Computed values

Compound & Symmetry & System & expt. & Theory & Volume [Å^3/atom] \\
\hline
L12 TiPt3 & Pm-3m & +1% uniaxial strain along [111] & unstrained TiPt3 (Pm-3m): volume 14.80 Å³/atom (diffraction) & PET-OMat-S (machine-learned potential) & 15.4 \\
tetragonal Ni$_3$CoZr$_8$ & P422 & - & - & PET-OMat-S (machine-learned potential) & 18.4 \\
trigonal Mo$_2$WTaS$_8$ & P3m1 & under biaxial strain of +1% in the (0001) plane & - & rVV10 & 19.2 \\
monoclinic VMg$_2$O$_4$ & C2/m & - & - & r²SCAN+D3(BJ) & 11.2 \\
monoclinic MgCu$_2$GeSSe$_3$ & Cm & at p = 2 GPa & - & DFT (PBEsol) & 20.8 \\
ZnSe & - & uniaxial [110] strain of +0.5% & unstrained ZnSe (F-43m): volume 22.55 Å³/atom (diffraction) & Stillinger-Weber (force field) & 22.8 \\
orthorhombic V$_5$Ge & Cmmm & at p = 15 GPa & - & AM05 & 12.2 \\
hexagonal Ta$_3$N$_2$S & P6$_3$/mmc & - & - & r2SCAN meta-GGA & 12.2 \\